First-principles data

r²SCAN run on Sr2CaMoO6 (R3, no. 146) finished: magnetic moment = 0.00 μB per atom
r²SCAN run on CoTi2O5 (Cmcm, no. 63) finished: volume = 11.3 Å³ per atom
r²SCAN run on Sr2Mn3PN3 (Imm2, no. 44) finished: formation energy = -0.69 eV per atom
r²SCAN run on LiMg(CN2)(N3) (P2_1/m, no. 11) finished: theoretical least direct gap = 3.57 eV
PBE run on LiV2B6 (P6/mmm, no. 191) finished: theoretical band gap = 0.00 eV
r²SCAN run on SrCaMn2O6 (Pmn21) finished: largest atomic moment = 2.40 μB, magnetisation = 0.00 T, lead of parallel spins over the best other order = -60 meV per magnetic atom
r²SCAN+U run on CsMnSiO4 (R-3m) finished: density = 3.57 g/cm³, energy above competing phases = 164 meV/atom, states at Fermi level = 0.26 per eV per atom
r²SCAN+rVV10 run on Tl2CdSnSe4 (I-42m, no. 121) finished: shear modulus = 15 GPa, Young's modulus = 39 GPa
r²SCAN+rVV10 run on NaLiBe2N2 (C222_1, no. 20) finished: magnetic moment = 0.00 μB per atom
r²SCAN run on Ba2CuWO6 (I4/mmm, no. 139) finished: density = 7.61 g/cm³, energy above competing phases = 9 meV/atom, cohesive energy = 5.80 eV/atom
r²SCAN run on NH4SnN2I3 (R3m, no. 160) finished: volume = 28.2 Å³ per atom
r²SCAN+rVV10 run on Cu3Nb4S8 (P2/m, no. 10) finished: volume = 16.1 Å³ per atom
r²SCAN+rVV10 run on PdCl3 (R-3c) finished: density = 4.23 g/cm³, cohesive energy = 2.70 eV/atom, states at Fermi level = 0.144 per eV per atom
a study of an altermagnet's splitting in HSE06 (with r²SCAN+U's k-mesh correction) run on Mn2CrCl6 (Pnnm) (remark: from a coarse k-mesh) finished: mean altermagnetic splitting in HSE06 = 0.124 eV
r²SCAN+rVV10 run on CrMoCCl2 (P2/m, no. 10) finished: density = 4.88 g/cm³, energy above competing phases = 188 meV/atom, cohesive energy = 4.77 eV/atom
r²SCAN run on Li2Ni5H7 (C2/m) finished: volume = 6.3 Å³ per atom
r²SCAN run on NbRhIr2 (P4/mmm) finished: theoretical band gap = 0.00 eV
PBE run on LiBaBi (P6_3/mmc, no. 194) finished: magnetic moment = 0.00 μB per atom
r²SCAN run on SrPa2O6 (P6_3/mcm, no. 193) finished: density = 6.74 g/cm³, cohesive energy = 7.17 eV/atom
r²SCAN run on Ni3InN (Pm-3m) finished: volume = 11.3 Å³ per atom
r²SCAN run on W2NiBe2Si (C2/m, no. 12) finished: shear modulus = 183 GPa, Young's modulus = 445 GPa
r²SCAN run on CuS2 (P-3) finished: volume = 18.0 Å³ per atom; vs experiment: CuS2 (P21): volume 15.50 Å³/atom (293 K, diffraction)
r²SCAN+U run on Y2MnSbO7 (Imma, no. 74) (remark: the magnetic order is undecided) finished: magnetic moment = 0.00 μB per atom
r²SCAN run on Pb2InTaO6 (P2_1/c, no. 14) finished: volume = 13.9 Å³ per atom
r²SCAN run on NaCaP (Pnma, no. 62) finished: formation energy = -0.98 eV per atom
PET-MAD, harmonic (on a structure that the potential relaxed and DFT didn't) run on AgBiSnSe3 (P3m1), element: Ag finished: lowest optical phonon at Γ (negative if imaginary) by a learned potential = 44 cm⁻¹, highest phonon at Γ without the LO shift by a learned potential = 167 cm⁻¹, lowest phonon among the waves that double the cell (negative if imaginary) by a learned potential = 13 cm⁻¹, most imaginary phonon (negative, or 0 if there is none) by a learned potential = 0 cm⁻¹, top of the phonon spectrum by a learned potential = 171 cm⁻¹, mean phonon frequency by a learned potential = 87 cm⁻¹
r²SCAN run on VC (P63/mmc) finished: bulk modulus = 319 GPa
r²SCAN+rVV10 run on RbNaLu2Se4 (R-3m, no. 166) finished: formation energy = -1.95 eV per atom
r²SCAN run on Li5Cu3Re8O32 (P3, no. 143) finished: magnetic moment = 0.00 μB per atom
r²SCAN+rVV10 run on K2W3Mo3Te6 (P-6, no. 174), nonmagnetic calculation finished: theoretical band gap = 0.00 eV
r²SCAN run on CsUO3Cl (C2/m, no. 12) finished: magnetic moment = 0.00 μB per atom
r²SCAN run on Mn2Rh (Pnma) finished: volume = 14.0 Å³ per atom